Computed values

Compound, Symmetry, System, experiment, Theory, Remark, Result
Co3Ru4Mo, Cmm2, external pressure of 3 GPa, -, r²SCAN, -, lattice constant a 5.312 Å; lattice constant b 8.290 Å; lattice constant c 4.594 Å; density 11.12 g/cm³; mean distance to the nearest neighbour 2.552 Å; shortest distance from Co to its first shell of neighbours 2.529 Å
ZrNiSi3, Cmmm, -, -, HSE03, -, calculated band gap 0.00 eV
Al3Ga2InN6, P3m1, "biaxial ε_∥ = -0.75%, (0001) plane", -, SevenNet-0 (machine-learned potential), -, "energy relative to the unstrained cell 1.550 meV/atom; mean in-plane stress, positive in tension -2.832 GPa"
Tl4Fe3Mn2, P-3m1, external pressure of 12 GPa, -, PBEsol+SOC, -, "density of states within about 0.2 eV of the Fermi level 0.695 states/eV per atom; largest spin moment on one atom 3.184 μB; largest orbital moment on one atom, in size 0.184 μB"
TaW6Ru, P4/mmm, -, -, GGA-PBEsol, without LO-TO splitting, highest zone-center phonon frequency 221 cm⁻¹
α-tetrathiafulvalene (C6H4S4), P21/c, at 4 GPa, -, DFT-LDA, -, calculated smallest direct gap 0.787 eV
Os9O10, P-1, -, -, MACE-MPA-0 (machine-learned potential), -, lowest optical phonon at the zone centre (negative if imaginary) 54.77 cm⁻¹
Co5Ag3, Pmm2, on the lattice of Co5Pd3, -, PBEsol+DMFT, -, calculated band gap 0.00 eV
BiScO4, Cmmm, -, -, GGA-PBEsol, doubtful: the gap is so narrow that the bands may be inverted, hole mass (harmonic mean over directions) 1.598 m_e
PdCo4Mn, P2/m, -, -, r²SCAN, -, volume 12.2 Å³ per atom
NiRb2Br5, I4mm, -, -, PBE0-1/3, -, volume 35.5 Å³ per atom
α-cristobalite GeO2, P41212, -, GeO2 (P42/mnm): volume = 9.23 Å³/atom (diffraction), HSE, -, volume 15.6 Å³ per atom
C8H14O4, P1, external pressure of 2 GPa, -, MN12-SX, -, calculated smallest direct gap 6.924 eV
Ni4Fe5Si3, C2/m, -, -, SevenNet-0 (machine-learned potential), doubtful: it relaxed to a cell whose proportions differ from the given one's by over 8%, bulk modulus 194 GPa
GaCrVC, P-3m1, -, -, DFT-LDA, -, density of states within about 0.2 eV of the Fermi level 0.553 states/eV per atom
K2NaTa3O9, P-3m1, -0.8% biaxial strain in the (0001) plane, -, r²SCAN, -, volume 12.5 Å³ per atom